DFT results

- SnC2N2S2 in P-1: r²SCAN calculated band gap 2.6 eV; vs measured: optical gap = 3.37 eV (powder, diffuse reflectance)
- K2AgSbO4 in I-4, on the lattice of K2NaSbO4: DSH calculated band gap 4.3 eV
- Hf2TiN2 in R-3m: HSE12 calculated band gap 0.0 eV
- HfRb2Cl4Br2 in I4/m: TASK calculated band gap 5.0 eV
- gamma-CuBr in F-43m, at 1 GPa: DD-r²SCANH calculated band gap 1.8 eV; vs measured: CuBr (zinc blende, F-43m) at ambient pressure: band gap = 2.91 eV (300 K)
- Rb2ICl in Amm2: HSE calculated band gap 4.9 eV
- GaAl2As3 in I-4m2, on the lattice of GaAl2P3: DD-PBE0 calculated band gap 1.7 eV
- InGeI2Br in Cm: HISS calculated band gap 2.3 eV
- HgHfS2 in R-3m: optB88-vdW (remark: doubtful: the gap is so narrow that the bands may be crossed or inverted) calculated band gap 0.1 eV
- Al2BaGe2O8 in P-3: HSE calculated band gap 5.9 eV
- HfSeTe in P3m1, under biaxial strain of +2% in the (0001) plane: HSE06+D3(BJ) calculated band gap 0.4 eV
- Ti3Zn2In in P4/mmm: vdW-DF3-opt2 calculated band gap 0.0 eV
- arsenopyrite-type rhodium diphosphide in P2_1/c: r²SCAN calculated band gap 0.0 eV; vs measured: optical gap = 1.0 eV (300 K, direct, approximate)
- Zn3V in Cmcm: HSEsol calculated band gap 0.0 eV
- ordered W0.75Mo0.25Ta2 in Immm: r²SCAN calculated band gap 0.0 eV
- CsRbLi2Br4 in Amm2: GGA-PBEsol calculated band gap 4.3 eV